{"formula": "trigonal CdZn2SeTe2", "sg": "P3m1", "case": "+0.75% uniaxial strain along [11-20]", "xc": "WC", "ΔE vs. the undeformed cell [meV per atom]": 0.270, "uniaxial stress σ (positive in tension) [GPa]": 0.389}
{"formula": "triclinic C4H12F4O2Se2Sn2", "sg": "P-1", "case": "-2.4% uniaxial strain along [100]", "xc": "HSE06+D3", "calculated band-gap energy [eV]": 4.77}
{"formula": "orthorhombic TeO2 (tellurium(IV) oxide)", "sg": "Fdd2", "xc": "r²SCAN", "remark": "doubtful: it relaxed to a cell whose proportions differ from the given one's by over 8%", "average electron effective mass [m0]": 0.67}
{"formula": "Ca2CdPSb", "sg": "Cmc21", "case": "+0.5% uniaxial strain along [100]", "xc": "GGA-PBEsol", "orientationally averaged effective hole mass (harmonic average) [m0]": 0.475, "ΔE vs. the undeformed cell [meV per atom]": 0.144, "uniaxial stress σ (positive in tension) [GPa]": 0.411}
{"formula": "NiAgBr6", "sg": "C2/m", "xc": "rev-vdW-DF2", "calculated band-gap energy [eV]": 0.00}
{"formula": "trigonal SrCuTeO6", "sg": "P-31c", "case": "+0.8% biaxial strain in the (0001) plane", "xc": "GGA-PBEsol", "electronic DOS in a window of about ±0.4 eV centered on the Fermi energy [states/eV per atom]": 0.507, "ΔE vs. the undeformed cell [meV per atom]": 1.049, "average in-plane stress (tensile positive) [GPa]": 1.765}
{"formula": "Hf3GeC2", "sg": "P63/mmc", "xc": "PET-MAD-S 1.6 (machine-learned potential)", "remark": "without LO-TO splitting", "highest optical phonon frequency at Γ [1/cm]": 617}
{"formula": "B1 yttrium(III) nitride", "case": "-0.5% biaxial strain in the (111) plane", "xc": "BEEF-vdW", "ΔE vs. the undeformed cell [meV per atom]": 0.890, "average in-plane stress (tensile positive) [GPa]": -1.841}
{"formula": "NiO", "sg": "R-3m", "case": "+0.75% uniaxial strain along [1-100]", "expt.": "unstrained NiO (NaCl type, rhombohedrally distorted, R-3m): ordered moment 1.8 μB (for Ni)", "xc": "GGA-PBEsol", "maximum local spin moment [Bohr magnetons]": 1.290, "ΔE vs. the undeformed cell [meV per atom]": 0.237, "uniaxial stress σ (positive in tension) [GPa]": 1.281}
{"formula": "PdPt4Ni3", "sg": "I4/mmm", "xc": "GGA-PBEsol", "electronic DOS in a window of about ±0.2 eV centered on the Fermi energy [states/eV per atom]": 1.496, "spin polarization around the Fermi energy [%]": -34.74, "maximum local spin moment [Bohr magnetons]": 0.726}
{"formula": "monoclinic intermetallic YbPt5", "sg": "Cm", "case": "-1% biaxial strain in the (001) plane", "xc": "GGA-PBEsol", "remark": "doubtful: the average over energy may be far from the value at the Fermi level itself, and can even change the other way", "electronic DOS in a window of about ±0.2 eV centered on the Fermi energy [states/eV per atom]": 3.022}
{"formula": "tetragonal calcium yttrium iron oxide CaYFe2O5", "sg": "P4/mmm", "case": "on the lattice of BaYFe2O5", "xc": "r²SCAN", "magnetic moment [Bohr magnetons per atom]": 0.98}
{"formula": "rhombohedral iron zinc lead oxide FeZnPb2O6", "sg": "R3", "xc": "GGA-PBEsol", "electronic DOS in a window of about ±0.2 eV centered on the Fermi energy [states/eV per atom]": 0.234, "spin polarization around the Fermi energy [%]": -52.15, "maximum local spin moment [Bohr magnetons]": 3.649}
{"formula": "PbSb2O6", "sg": "P-31m", "expt.": "volume 14.49 Å³/atom (diffraction)", "xc": "WC", "V/N [Å³/atom]": 15.1}
{"formula": "FeSn2", "sg": "I4/mcm", "case": "-0.8% biaxial strain in the (001) plane", "xc": "GGA-PBEsol", "calculated band-gap energy [eV]": 0.00}
{"formula": "Hf3W", "sg": "Immm", "xc": "r²SCAN", "electronic DOS in a window of about ±0.2 eV centered on the Fermi energy [states/eV per atom]": 0.891, "average vF [10⁵ m/s]": 3.836, "arithmetic mean of the Voigt and Reuss shear moduli [GPa]": 60.37, "Hill-averaged Young's modulus [GPa]": 156.8, "Hill-averaged Poisson ratio": 0.299, "speed of sound (longitudinal, polycrystalline) [km/s]": 3.798}